Crystal & Space group & System & experiment & Theory & Remark & Result \\
\hline
BiFeMoSbO7 & Cc & - & - & r2SCAN+rVV10 & - & formation energy per atom -1.70 eV atom⁻¹ \\
MnNiGe & F-43m & - & - & DFT (r2SCAN) & - & magnetization M 1.13 μB per atom \\
α-stannous tungstate & - & - & - & G0W0 from r2SCAN, before the exciton & - & calculated QP gap Eg (G₀W₀, no e–h interaction) 2.71 eV \\
CoTeO4 & P2_1/c & - & - & DFT (r2SCAN) & - & current spin polarization along the optimal direction 0.00 %; max. AM spin splitting 0.00 eV; mean altermagnetic band splitting 0.000 eV; energy of the lowest non-altermagnetic order relative to the lowest altermagnetic order -9.2 meV per magnetic atom \\
GeV2O4 & Fd-3m & - & - & DFT (r2SCAN) & - & largest atomic magnetic moment 2.07 μB; μ_0M_s 0.00 T; energy advantage of parallel spin alignment over the best alternative arrangement -339 meV per magnetic atom \\
Y2CuO4 & Cmce & - & - & DFT (r2SCAN) & - & largest atomic magnetic moment 0.50 μB; μ_0M_s 0.00 T; energy advantage of parallel spin alignment over the best alternative arrangement -85.8 meV per magnetic atom \\
KMn4Fe2O11(OH) & C2/m & - & - & r2SCAN+U & - & bulk elastic modulus 117 GPa \\
diboron trisulfide & I2_13 & - & - & hybrid DFT (HSE06) & - & calculated min. direct gap 3.71 eV \\
VCr3Ni3 & P-6m2 & - & - & DFT (r2SCAN) & - & formation energy per atom 0.21 eV atom⁻¹ \\
molybdenum(V) oxide & C2/c & - & - & r2SCAN+U & - & largest atomic magnetic moment 1.52 μB; μ_0M_s 0.00 T; energy advantage of parallel spin alignment over the best alternative arrangement -4.3 meV per magnetic atom \\
Li6MgNiCr6O14 & R-3 & - & - & r2SCAN+U & the magnetic order is undecided & magnetization M 0.07 μB per atom \\
D03 Fe3Ga & - & double counting: fixed, bands: r2scan, kelvin: 600 & - & r2SCAN+DMFT at 600 K with a fixed double counting, paramagnetic & - & gap in the paramagnetic DMFT spectral function 0.0 eV; largest dynamically screened local magnetic moment along a single axis in the paramagnetic phase (DMFT) 2.32 μB; largest single-axis instantaneous local moment from dynamical mean-field theory 2.62 μB \\
Ti11Ni9Pt4 & C2/c & - & - & DFT (r2SCAN) & - & formation energy per atom -0.63 eV atom⁻¹ \\
Al3CO2 & R-3m & - & - & r2SCAN+rVV10 & - & density 3.42 g/cm3; energy relative to competing phases 314 meV per atom; cohesive energy Ec 5.75 eV atom⁻¹; D(EF) 0.18 per eV per atom \\
Bi2CoGaO6 & P21/m & no spin & - & r2SCAN+U+rVV10 & - & cell volume per atom 12.7 Å³ per atom \\
CuMoTe2S6 & P1 & - & - & r2SCAN+rVV10 & - & cell volume per atom 24.4 Å³ per atom \\
Co5Ni2In11 & C2 & - & - & DFT (r2SCAN) & - & formation energy per atom -0.02 eV atom⁻¹ \\
copper monoselenide & P2_1/c & - & - & r2SCAN+rVV10 & - & magnetization M 0.00 μB per atom \\
CaNiAl2 & Cmcm & - & - & derived from r2SCAN and from the RPA on formation and cohesion (on r2SCAN's orbitals) & - & absolute deviation of the functional's formation energy E_f from the RPA value 0.05 eV atom⁻¹ \\
gallia & Cmc2_1 & - & Ga2O3 (β): band gap = 4.6 eV (bulk sample, REELS) & hybrid DFT (HSE06) & - & calculated band gap 4.40 eV \\
Pb2Mo2O(P2O7)2 & P-1 & - & - & r2SCAN+U & - & magnetization M 0.00 μB per atom \\
BaS3 & P-421m & - & BaS3 (P-421m): band gap = 2.51 eV (nanostructure, diffuse reflectance) & HSEsol & - & calculated band gap 2.37 eV \\
LaThC & P4/nmm & - & - & r2SCAN+rVV10 & - & cell volume per atom 25.4 Å³ per atom \\
BeAl2S4 & Pc & - & - & r2SCANh & - & formation energy per atom -1.27 eV atom⁻¹ \\